Computed values

- Cd2ZnSeTe2 in P3m1, ε_biax = +0.8% in the (10-10) plane: Stillinger-Weber (force field) cell volume per atom 30.1 Å³/atom
- YZnSn in Ima2: SevenNet-0 (machine-learned potential) (remark: doubtful: it relaxed to a cell whose proportions differ from the given one's by over 8%) cell volume per atom 23.2 Å³/atom
- Au3CuSn4 in C2/m: r2SCAN cell volume per atom 21.9 Å³/atom
- HfSiO4 in Cmmm: AM05 cell volume per atom 10.1 Å³/atom; vs measured: HfSiO4 (I41/amd): volume 10.73 Å³/atom (diffraction)
- CaCu5-type LaCo5: MACE-MPA-0 (machine-learned potential) cell volume per atom 14.6 Å³/atom; vs measured: volume 14.96 Å³/atom (diffraction)
- SnReSe2Te2 in Pm, at 3 GPa: rev-vdW-DF2 cell volume per atom 24.0 Å³/atom
- In3NAsSb in P3m1, ε_biax = +1.6% in the (0001) plane: PET-MAD-S 1.6 (machine-learned potential) cell volume per atom 26.0 Å³/atom
- Ti2ZrMoC4 in C2/m, -1% biaxial strain in the (001) plane: r2SCAN cell volume per atom 10.7 Å³/atom
- sillimanite (Al2SiO5) in Pnma, ε_biax = -1.5% in the (100) plane: PBEsol cell volume per atom 10.3 Å³/atom; vs measured: unstrained Al2SiO5 (Pnma): volume 10.38 Å³/atom (298 K, diffraction)
- Cu in I4/mmm: LDA cell volume per atom 10.9 Å³/atom; vs measured: Cu (Fm-3m): volume 11.79 Å³/atom (293 K, diffraction)
- InGa2Al3P6 in Cm: PBEsol cell volume per atom 21.1 Å³/atom
- SrSe in Fm-3m: LDA cell volume per atom 28.9 Å³/atom; vs measured: volume 30.23 Å³/atom (diffraction)
- Mo3ReS8 in Pm: PBE+D3(BJ) cell volume per atom 17.1 Å³/atom
- TiF2Br2 in Cmmm, -2% biaxial strain in the (010) plane: PBE+D3(BJ) cell volume per atom 23.6 Å³/atom
- Li2VNbO6 in R-3: WC cell volume per atom 9.9 Å³/atom
- Li4TlCrO4 in Fmm2: PBE+U cell volume per atom 12.4 Å³/atom